Simulation summary

Q: What does HSE12 give for Y3Zr3Sb5As in Cm?
A: The calculated VBM–CBM gap is 0.00 eV.

Task: estimate the HSE06 hybrid DFT result for Ti₃AuN in Pm-3m, no. 221 (+1% biaxial strain in the (001) plane).
Answer: density of states within about 0.2 eV of the Fermi energy 0.353 states/eV per atom, spin polarization near EF 28.36 %, maximum local spin moment 0.439 μB, ΔE vs. the undeformed cell -14.13 meV atom⁻¹ and mean in-plane stress σ∥ (positive = tensile) 0.437 GPa

Q: What does r²SCAN+rVV10 give for TaNi₆In in P4/mmm, no. 123?
A: The formation energy is -0.25 eV/atom.

Task: estimate the DFT (PBEsol) result for Co₂VSi₂ in I4/mmm, no. 139.
Answer: density of states within about 0.2 eV of the Fermi energy 0.705 states/eV per atom, G_VRH 81.68 GPa, Young's modulus (Voigt–Reuss–Hill average) 216.3 GPa, second-order elastic constant C11 289.5 GPa, second-order elastic constant C12 156.0 GPa and second-order elastic constant C13 147.9 GPa

Q: What does Stillinger-Weber (force field) give for Hg₄SSe₂Te in I-42m, no. 121?
A: The volume is 28.6 Å3/atom.

Q: What does SCAN+rVV10 give for SO₂ in Aea2, no. 41?
A: The calculated VBM–CBM gap is 2.81 eV.

Q: What does DFT (PBEsol) give for BaYO₂Cl in P4mm, no. 99?
A: The G_VRH is 19.88 GPa, the Young's modulus (Voigt–Reuss–Hill average) is 52.56 GPa, the second-order elastic constant C11 is 103.6 GPa, the second-order elastic constant C12 is 48.63 GPa and the second-order elastic constant C13 is 36.52 GPa.

Task: estimate the HSE06 hybrid DFT result for CdPb₂S₃ in Immm, no. 71 (-0.8% biaxial strain in the (001) plane).
Answer: calculated VBM–CBM gap 1.10 eV

Task: estimate the optPBE-vdW result for YInCu₂Te₄ in P2/m, no. 10.
Answer: volume 28.9 Å3/atom

Task: estimate the DFT (PBEsol) result for BeHgZn₂S₄ in R3m, no. 160 (-1.5% uniaxial strain along [1-100]) (remark: without LO-TO splitting).
Answer: ω_max(Γ) 592 cm⁻¹

Task: estimate the r2SCAN meta-GGA result for Ca4PBiBr2 in P2/m.
Answer: calculated VBM–CBM gap 1.08 eV

In the lab, BaWO4 (I41/a) shows a highest zone-centre phonon of 924 cm⁻¹ (scheelite, tetragonal, powder, Raman).
Task: estimate the DFT (PBEsol) result for tetragonal BaWO₄ (remark: without LO-TO splitting).
Answer: ω_max(Γ) 920 cm⁻¹

Q: What does r2SCAN meta-GGA give for MgPtZn in Amm2?
A: The volume is 15.2 Å3/atom.

Q: What does WC give for CaAl₂As₂ in R-3m, no. 166?
A: The volume is 23.2 Å3/atom.

Task: estimate the MACE-MPA-0 (machine-learned potential) result for SrLuSb in I4/mmm, no. 139.
Answer: formation energy -0.79 eV/atom

Q: What does SevenNet-0 (machine-learned potential) give for Zn₅S₂SeTe₂ in Cm, no. 8 (+2% biaxial strain in the (001) plane, other dimensions held)?
A: The lowest optical phonon frequency at Γ (imaginary shown as negative) is 41.81 cm⁻¹.

Q: What does r²SCAN+rVV10 give for TiZrSSe₃ in P3m1, no. 156 (remark: without LO-TO splitting)?
A: The ω_max(Γ) is 336 cm⁻¹.

Task: estimate the AM05+U+SOC result for CaMnS₂O₈ in C2/m, no. 12 (on the lattice of CaCoS2O8).
Answer: maximum local spin moment 4.661 μB and magnitude of the largest atomic orbital magnetic moment 0.000 μB

Task: estimate the DFT-LDA result for NiPd₃Co₄ in C222, no. 21.
Answer: density of states within about 0.2 eV of the Fermi energy 1.249 states/eV per atom, spin polarization near EF -73.39 % and maximum local spin moment 1.812 μB

Task: estimate the HSE06 hybrid DFT result for Pd₃Se₂ in R32, no. 155.
Answer: B0 94 GPa

Q: What does HSE06 hybrid DFT give for ScGa₂AlN₄ in R-3m, no. 166 (on the lattice of ScIn2AlN4)?
A: The calculated lowest direct bandgap is 2.780 eV.

Q: What does DFT (PBEsol) give for CsAlC₂S₅O in P1, no. 1?
A: The formation energy is -0.54 eV/atom.

Q: What does vdW-DF2 give for SrZrPt₂ in P4/mmm, no. 123?
A: The density of states within about 0.2 eV of the Fermi energy is 0.617 states/eV per atom and the avg. Fermi velocity vF is 4.142 10⁵ m/s.

Q: What does DFT (PBEsol) give for GaAl6P2As5 in R3m?
A: The directional harmonic mean hole mass ⟨1/mh*⟩⁻¹ is 0.239 m0.